Within HSE06 hybrid DFT, TlAgGeTe3 in Cc is found to have a computed band gap of 1.0 eV.

Cs2Cd3Te4 in #72 was studied in r2SCAN+rVV10, where its formation energy equals -0.9 eV/atom.

Within HSEsol, Ca3MgTa2N6 in #12 is found to have a volume of 12 Å³/atom.

Within HSEsol, Pb4CuSe4Cl in #156 is found to have a formation energy of -0.6 eV/atom.

Within HSE06 hybrid DFT, Nb3O7F in #35 is found to have a volume of 12 Å³/atom.

Within B3LYP, tetragonal zinc orthotitanate is found to have a magnetic moment of 0.0 μB/atom.

a PdAuAl2(211) slab in #225 was studied in r2SCAN meta-GGA (remark: perhaps lowered by a distortion), where its surface energy equals 1.1 J/m2.

a silicon monofluoride(0001) slab in #164 was studied in r2SCAN+rVV10, where its ionization potential equals 6.5 eV.

Within r2SCAN meta-GGA, ScZr3N4 in Pm-3m is found to have a phonon-limited resistivity at 300 K along the best direction in r2SCAN of 12.72 μΩ cm, a ratio of the highest to the lowest resistivity by direction in r2SCAN of 1.00, a phonon-limited resistivity at 77 K by Ziman's formula in r2SCAN of 0.96 μΩ cm, a rise of the phonon-limited resistivity with temperature at 300 K in r2SCAN of 0.446 % per K, a Drude lifetime of the electrons at 300 K in r2SCAN of 6.5 fs and a plasma energy in r2SCAN of 7.72 eV.

Cd4SeS3 in #31 was studied in HSE06 hybrid DFT, where its formation energy equals -0.8 eV/atom.

Within r2SCAN+U, KNbWO6 in P2 is found to have a formation energy of -2.6 eV/atom.

Within GGA-PBEsol, Ca2Ag6B in #225 is found to have a magnetic moment of 0.0 μB/atom.

CdZn3Se4 in #215 was studied in HSE06 hybrid DFT, where its computed band gap equals 2.0 eV. In experiments on CdZn3Se4 (alloy, F-43m), the band gap is 2.46 eV (film, 15 K, photoluminescence).

a MgRh2PdBi2(111) slab in #65 was studied in r2SCAN meta-GGA, where its work function equals 4.0 eV.

a Ni2HgCd(101) slab in #43 was studied in r2SCAN meta-GGA (remark: perhaps lowered by a distortion), where its surface energy equals 1.1 J/m2.

Within r2SCAN+rVV10 with the gap of HSE06, with independent particles, zinc antimonite in #14 is found to have a film's extinction coefficient k at 193 nm of 1.24 and a film's refractive index n at 193 nm of 2.15.